Calculations on Zr$_{2}$FeSi$_{2}$ (C2/m) with PET-OMat-S (machine-learned potential) yield a mean atomic volume of 16.1 Å^3/atom.
With PBE+U, we obtain for EuNiCd$_{4}$ (Cmcm) a mean atomic volume of 23.4 Å^3/atom.
With HSE06, we obtain for Tl$_{2}$PbBr$_{4}$ (C2/m) a mean atomic volume of 38.2 Å^3/atom.
Calculations on Ti3MoN4 (R-3m) (+2% biaxial strain in the (0001) plane) with r2SCAN yield a mean atomic volume of 9.9 Å^3/atom.
With r2SCAN+rVV10+SOC, we obtain for Fr$_{3}$RbCu$_{4}$ (Pmmm) ((001)-plane biaxial strain: +1%) a mean atomic volume of 37.8 Å^3/atom.
With r2SCAN, we obtain for VRhPtPd (P4mm) a mean atomic volume of 14.2 Å^3/atom.
With AM05, we obtain for SnGe (F-43m) a mean atomic volume of 28.9 Å^3/atom.
Calculations on CaNbVO$_{6}$ (Cm) with PET-OMat-S (machine-learned potential) yield a mean atomic volume of 13.6 Å^3/atom.
Calculations on PdLi$_{6}$ (R$\bar{3}$m) with PBEsol yield a mean atomic volume of 16.1 Å^3/atom.
Calculations on PbMn$_{2}$Cl$_{6}$ (P$\bar{3}$1m) (-1% axial strain in the [0001] direction) with PBEsol yield a mean atomic volume of 24.6 Å^3/atom.
With rVV10, we obtain for γ-TeO$_{2}$ (+1% axial strain in the [001] direction) a mean atomic volume of 15.6 Å^3/atom. When unstrained TeO2 (P212121) is measured, the volume is 15.23 Å³/atom (diffraction).
With PET-MAD-S 1.6 (machine-learned potential), we obtain for Bi2ScS4I (C2/m) a mean atomic volume of 26.6 Å^3/atom.
Calculations on RuO$_{4}$ (C2/c) with r2SCAN+D3(BJ) yield a mean atomic volume of 14.5 Å^3/atom.
Calculations on Cu$_{2}$CdSnS$_{4}$ (P1) with PBEsol yield a mean atomic volume of 20.9 Å^3/atom.
Calculations on BaCu$_{2}$O$_{2}$ (I4$_{1}$/amd) with SevenNet-0 (machine-learned potential) yield a mean atomic volume of 17.0 Å^3/atom. When it is measured, the volume is 16.48 Å³/atom (diffraction).
Calculations on Y$_{2}$Co$_{4}$Si$_{3}$P (P4mm) (-2% axial strain in the [110] direction) with r2SCAN yield a mean atomic volume of 14.1 Å^3/atom.
With PET-MAD-S 1.6 (machine-learned potential), we obtain for Hf$_{2}$Ta$_{3}$Sb$_{4}$ (Cm) a mean atomic volume of 22.0 Å^3/atom.
Calculations on Cu$_{2}$BiScSe$_{4}$ (Pmm2) with HSE06 yield a mean atomic volume of 26.4 Å^3/atom.
With r2SCAN, we obtain for HfZn$_{3}$AlGa$_{2}$ (P1) a mean atomic volume of 17.7 Å^3/atom.
Calculations on Hf$_{2}$N$_{2}$Se (P6$_{3}$/mmc) with SevenNet-l3i5 (machine-learned potential) yield a mean atomic volume of 15.0 Å^3/atom.
With rev-vdW-DF2, we obtain for 6R-TaS2 (R3m) (-1.5% biaxial strain in the (0001) plane) a mean atomic volume of 18.5 Å^3/atom. When unstrained TaS2 (Fmm2) is measured, the volume is 35.06 Å³/atom (diffraction).
Calculations on SnWS$_{4}$ (R3m) with rVV10 yield a mean atomic volume of 20.9 Å^3/atom.
Calculations on SrNbNO$_{2}$ (Ima2) with PBEsol yield a mean atomic volume of 13.2 Å^3/atom.
With SevenNet-l3i5 (machine-learned potential), we obtain for BaVCoP$_{2}$ (I$\bar{4}$m2) (P = 6 GPa) a mean atomic volume of 18.1 Å^3/atom.
Calculations on TiMo$_{4}$ (C2/m) ((010)-plane biaxial strain: +3%) with EAM (force field) yield a mean atomic volume of 16.6 Å^3/atom.
With GFN1-xTB (tight binding), we obtain for WPt$_{7}$ (I4/mmm) a mean atomic volume of 17.2 Å^3/atom.
With r2SCAN, we obtain for CaYPd$_{2}$Sn$_{2}$ (P$\bar{3}$m1) a mean atomic volume of 22.9 Å^3/atom.
Calculations on PbMgPF (P4/nmm) with SCAN+rVV10 yield a mean atomic volume of 19.4 Å^3/atom.
With r2SCAN+rVV10, we obtain for PbO$_{2}$ (I4$_{1}$/amd) a mean atomic volume of 15.8 Å^3/atom. Measurements on PbO2 (P42/mnm) find a volume of 13.88 Å³/atom (diffraction).
With rMS-RPBEl, we obtain for WSi$_{4}$C$_{5}$ (P3m1) a mean atomic volume of 11.0 Å^3/atom.
Calculations on MgMnCuPt (F$\bar{4}$3m) with HSE06 (remark: not the ground state) yield a mean atomic volume of 15.3 Å^3/atom.
Calculations on Sc4AgZn2In (R-3m) with SOGGA yield a mean atomic volume of 19.3 Å^3/atom.